Simulation summary

Calculations on Ga₂S₃ (Cmc2₁, #36) with r²SCAN+rVV10 yield a volume of 21.2 Å3/atom. Experimentally, Ga2S3 (Cc) has a volume of 21.34 Å³/atom (294 K, diffraction). With r2SCAN, we obtain for Cu2SnS4 (P-3m1) a volume of 19.4 Å3/atom. With r²SCAN+rVV10, we obtain for Sr₃H₃I₂Br (Pmm2, #25) a volume of 24.2 Å3/atom. Calculations on NaSH (Imm2, #44) with r²SCAN+rVV10 yield a volume of 16.9 Å3/atom. Calculations on Sc₃TaC₂ (R-3m, #166) with r2SCAN yield a volume of 16.2 Å3/atom. With PBEsol, we obtain for NbVB₄ (Immm, #71) a volume of 8.4 Å3/atom. Calculations on LiPO₃ (R-3, #148) with r²SCAN+rVV10 yield a volume of 14.4 Å3/atom. Experimentally, LiPO3 (P21/c) has a volume of 11.91 Å³/atom (diffraction). With r²SCAN+rVV10, we obtain for CuPt-ordered InAlP2 (R3m) a volume of 22.9 Å3/atom.